DFT (r2SCAN) gives tetragonal Th$_{2}$BiO$_{2}$ (I4/mmm) an atomic volume of 21.2 Å3/atom. DFT (r2SCAN) gives rhombohedral V$_{6}$SnO$_{12}$ (R$\bar{3}$) an atomic volume of 10.0 Å3/atom. hybrid DFT (HSE06) predicts that orthorhombic Ni$_{3}$Mg$_{4}$O$_{8}$ (Cmmm) has an atomic volume of 9.5 Å3/atom. DFT-PBEsol predicts that trigonal Rh$_{3}$Ti$_{2}$GeSb$_{3}$ (P3m1) has an atomic volume of 18.9 Å3/atom. DFT (r2SCAN) gives tetragonal TaGeSi (P4/nmm) an atomic volume of 16.1 Å3/atom. DFT (r2SCAN) gives rhombohedral ZrSc$_{2}$CsAsTe$_{3}$ (R3m) an atomic volume of 28.5 Å3/atom. DFT (r2SCAN) gives cubic SnNi$_{4}$Mg (F$\bar{4}$3m) an atomic volume of 13.1 Å3/atom. DFT (r2SCAN) gives tetragonal BiTa$_{5}$Hf$_{2}$Na (P4/nmm) an atomic volume of 21.5 Å3/atom. DFT (r2SCAN) gives LiMg5Ti12O30 (Amm2) an atomic volume of 11.3 Å3/atom. DFT (r2SCAN) gives orthorhombic ordered ZnZr$_{0.5}$Ti$_{1.5}$O$_{5}$ (Pbcm) an atomic volume of 12.0 Å3/atom. DFT (r2SCAN) predicts that GdGe26NSi26 (R3m) has an atomic volume of 21.1 Å3/atom. DFT (r2SCAN) predicts that zinc-blende Sn$_{0.5}$Ge$_{0.5}$ has an atomic volume of 28.8 Å3/atom. DFT (r2SCAN) predicts that tetragonal Al$_{7}$Sr$_{2}$Ge (P4/mmm) has an atomic volume of 22.0 Å3/atom. DFT (r2SCAN) predicts that tetragonal Ti$_{4}$Sr$_{4}$CN$_{7}$ (P$\bar{4}$2m) has an atomic volume of 14.7 Å3/atom. DFT (r2SCAN) predicts that trigonal AlYSi$_{2}$ (P$\bar{3}$m1) has an atomic volume of 19.7 Å3/atom. DFT (r2SCAN) gives tetragonal Zn$_{2}$FeTi$_{2}$ (I4/mmm) an atomic volume of 14.5 Å3/atom. r2SCAN+rVV10 predicts that triclinic TcSn$_{30}$TlSe$_{32}$ (P1) has an atomic volume of 27.0 Å3/atom. DFT (r2SCAN) gives monoclinic Sn$_{6}$Al$_{3}$PtPd$_{5}$Ni$_{3}$Hf$_{9}$Li$_{3}$ (Cm) an atomic volume of 18.2 Å3/atom. DFT (r2SCAN) gives orthorhombic Al$_{4}$Ga$_{2}$Zn$_{8}$Ni$_{13}$FeTi$_{2}$ (Amm2) an atomic volume of 12.0 Å3/atom. DFT (r2SCAN) gives orthorhombic ZrHf$_{2}$ScC$_{2}$N$_{2}$ (Pmma) an atomic volume of 12.1 Å3/atom. r2SCAN+U gives triclinic Cu$_{7}$PbCa$_{8}$F$_{32}$ (P1) an atomic volume of 12.9 Å3/atom. r2SCAN+D4 predicts that trigonal Mo$_{6}$HfS$_{14}$Cl$_{12}$ (P$\bar{3}$m1) has an atomic volume of 24.1 Å3/atom. hybrid DFT (HSE06) predicts that orthorhombic Mg$_{2}$LaSrO$_{3}$F$_{3}$ (Pmc2$_{1}$) has an atomic volume of 12.6 Å3/atom. DFT (r2SCAN) gives monoclinic W$_{8}$Ti$_{2}$CsSi$_{20}$N$_{40}$ (Pm) an atomic volume of 13.3 Å3/atom. DFT (r2SCAN) gives tetragonal Cr$_{2}$Al$_{4}$Mn$_{3}$O$_{12}$ (I4$_{1}$/amd) an atomic volume of 10.1 Å3/atom. HSE06+D3 gives tolbachite (copper(II) chloride) (C2/m) an atomic volume of 21.1 Å3/atom. Experimentally, it has a volume of 21.92 Å³/atom (diffraction). DFT (r2SCAN) predicts that monoclinic Ta$_{24}$ScAs$_{16}$S$_{16}$ (Pm) has an atomic volume of 18.4 Å3/atom. r2SCAN+rVV10 predicts that LuBi2InS6 (Pmn21) has an atomic volume of 24.3 Å3/atom. DFT (r2SCAN) predicts that orthorhombic Ni$_{4}$FeN (Cmmm) has an atomic volume of 10.3 Å3/atom. DFT (r2SCAN) gives cubic Mg$_{22}$Y$_{6}$Li (Fm$\bar{3}$m) an atomic volume of 24.6 Å3/atom. DFT-PBEsol gives tetragonal Bi$_{2}$Pd$_{2}$Sr (I4/mmm) an atomic volume of 25.6 Å3/atom. r2SCANh gives rhombohedral Al$_{15}$Zn$_{16}$Si$_{2}$As$_{15}$S$_{16}$ (R3m) an atomic volume of 21.2 Å3/atom.